Simulation summary

compound & symmetry & system & functional & remark & result & observed \\
\hline
(110)-oriented cubic tricesium hexafluoroaluminate surface & - & 13.0 Å film & r2SCAN & - & surface energy 0.3 J/m2 & - \\
α-Sr$_3$P$_2$O$_8$ & R-3m & v$_\text{P}^{×}$ defect, 52-atom cell & PBEsol+D3 & - & net spin magnetisation per cell 1 μB; largest local magnetic moment (spin contribution) 0.257 μB & - \\
SnPtS$_2$Se$_2$ & P2/m & sheet, 1 layer & LDA & - & computed E$_g$^dir 1.410 eV & - \\
lithium bismuthide (Li$_3$Bi) & P6$_3$/mmc & - & PBEsol & - & E$_{form}$ -0.6 eV per atom & Li3Bi (Fm-3m): formation enthalpy -230 kJ/mol \\
LuOs$_3$B$_2$ & P6/mmm & P$_\text{B}$ defect, 1 in 12 & PBEsol & - & DOS within ~0.4 eV of E$_F$ 0.542 states/eV per atom & - \\
GaAlB$_2$N$_4$ & P3m1 & B$_\text{Ga}^{×}$ defect, 32-atom cell & LDA & - & average outward breathing displacement of the defect's nearest neighbours -0.228 Å; displacement d$_{max}$ of the most displaced host atom 0.312 Å & - \\
(11-20)-oriented Zn$_2$SeTe surface & P3m1 & 4.1 Å film & LDA & - & VBM depth below vacuum 5.8 eV & - \\
PdCuSi$_2$Ge$_2$ & R3m & - & r²SCAN+rVV10 & - & DOS within ~0.4 eV of E$_F$ 0.303 states/eV per atom & - \\
Sr2ZrSnO6 & I4/m & (100) surface, 8.7 Å film & MACE-MPA-0+D3(BJ) (machine-learned potential) & - & surface energy 1.4 J/m2 & - \\
AlV & P-6m2 & - & PBE & - & DOS within ~0.2 eV of E$_F$ 0.681 states/eV per atom & - \\
cubic SrTiO3 & Pm-3m & - & SevenNet-0 (machine-learned potential) & - & V/N 12 A^3/atom & volume 11.91 Å³/atom (diffraction) \\
indium monotelluride (InTe) & - & sheet & PBEsol & - & lattice parameter a 4.268 Å; vertical distance between the top and bottom atoms 5.542 Å & - \\
GeSiN2O & Cm & (010) surface, 7.5 Å film & HSE03 & - & computed E$_g$^dir 2.608 eV & - \\
GeBiSbTe4 & R3m & sheet, 2L & LDA & - & cleavage energy E$_{cl}$ 0.4 J/m2 & - \\
(110)-oriented MgZnO$_2$ surface & P4/mmm & 4.2 Å film & PBE+D3 & - & VBM depth below vacuum 4.6 eV & - \\
tungsten (W) & Im-3m & (311) slab, 3.8 Å film & PBE & - & DOS within ~0.2 eV of E$_F$ 0.904 states/eV per atom & - \\
(100)-oriented Ba$_2$TiMnSb$_4$ surface & I-4m2 & 11.1 Å film & r2SCAN & doubtful & work function φ 3.7 eV & - \\
ZrTiSe2Te2 & Pm & sheet, 1 layer & PBE+D3(BJ) & doubtful & DOS within ~0.2 eV of E$_F$ 0.299 states/eV per atom & - \\
Nb$_2$SeTe$_3$ & - & sheet & PBE & - & DOS within ~0.4 eV of E$_F$ 0.756 states/eV per atom & - \\
ScBiSb$_2$Se$_6$ & - & Cd$_\text{Sc}$ defect in a sheet, 1 in 4 & PET-OMat-S (machine-learned potential) & - & substitution energy E$_{sub}$ 3.1 eV & - \\
3R-molybdenum diselenide & - & sheet, 4 layers & LDA & - & conduction-band effective mass 0.65 mₑ & - \\
Sc2GaN3 & P-3m1 & (10-10) surface, 8.1 Å film & PBEsol & - & computed electronic band gap 0.8 eV & - \\
(110)-oriented RuIrGeSi surface & P4mm & 10.3 Å film & LDA & - & computed electronic band gap 0.0 eV & - \\
(001)-oriented Nb$_2$W surface & Fmmm & 20.6 Å film & PBEsol & - & mean NN distance 2.747 Å; slab thickness between the outermost nuclei 18.17 Å; shortest interatomic distance 2.720 Å & - \\
TaMoN$_2$ & P-6 & - & PBEsol & doubtful: the average over energy may be far from the value at the Fermi level itself, and can even change the other way & DOS within ~0.4 eV of E$_F$ 0.458 states/eV per atom & - \\
WMoS$_4$ & Cm & - & HSE06@PBE & - & computed electronic band gap 1.3 eV & WMoS4 (alloy, P63/mmc): band gap 1.4 eV (photoluminescence at ambient conditions) \\
(0001)-oriented La$_3$Y surface & P6$_3$/mmc & 9.0 Å film & PBE & - & mean NN distance 3.648 Å; slab thickness between the outermost nuclei 5.926 Å; shortest interatomic distance 3.645 Å & - \\
TiWAlSn$_3$ & Cc & - & PBEsol & - & V/N 20 A^3/atom & - \\
NaLi$_5$CdBr$_8$ & Immm & - & PBEsol & - & theoretical density 3.964 g/cm3; mean NN distance 2.731 Å; lattice parameter a 7.771 Å; b lattice parameter 7.883 Å; lattice constant c 11.07 Å; Na–neighbour distance averaged over the 6 closest atoms 2.851 Å & - \\
PbSb2O6-type strontium metaantimonate & - & - & WC & - & V/N 15 A^3/atom & volume 14.35 Å³/atom (294 K, diffraction) \\
Ta$_2$WN$_3$ & R32 & - & r2SCAN & - & DOS within ~0.4 eV of E$_F$ 0.314 states/eV per atom & - \\
triiron aluminide (Fe$_3$Al) & Fm-3m & (110) slab, 8.1 Å film & PBE & - & surface energy 2.1 J/m2 & - \\